First-principles data

[r²SCAN] NbWV₂S₈ (Imm2) (remark: doubtful: it includes the strain energy of another functional's geometry): formation enthalpy = -0.8 eV atom⁻¹
[PBE+U] Ni₂AgCu₃F₁₂ (Cmmm): unit-cell edge length a = 6.796 angstrom, lattice parameter b = 6.919 angstrom, c lattice constant = 9.510 angstrom
[GGA-PBEsol] B2NP (R3m), -2.4% biaxial strain in the (0001) plane, other dimensions held: calculated bandgap = 0.0 eV
[GFN1-xTB (tight binding)] Co2Si (P63/mmc), at 4 GPa: volume = 11 A^3/atom; vs measured: Co2Si (Pnma) at ambient pressure: volume 10.89 Å³/atom (diffraction)
[GGA-PBEsol] SnSi3O8 (Immm): directional harmonic mean hole mass ⟨1/mh*⟩⁻¹ = 1.373 m0
[r²SCAN] VSSe, isolated sheet: VBM depth below vacuum = 6.0 eV
[GGA-PBE] TiMn₅Sn₂ (Amm2), ε_biax = +3% in the (100) plane (remark: doubtful): volume = 15 A^3/atom
[GGA-PBE] PbZrO2Se (P4/mmm), at 10 GPa (remark: doubtful: the cell may not be fully relaxed): unit-cell edge length a = 4.091 angstrom, c lattice constant = 5.262 angstrom, density ρ = 7.721 g cm⁻³, nearest-neighbor distance averaged over all atoms = 2.331 angstrom, shortest bond length from O to its first coordination sphere = 2.045 angstrom, longest O bond length in the first coordination shell = 2.046 angstrom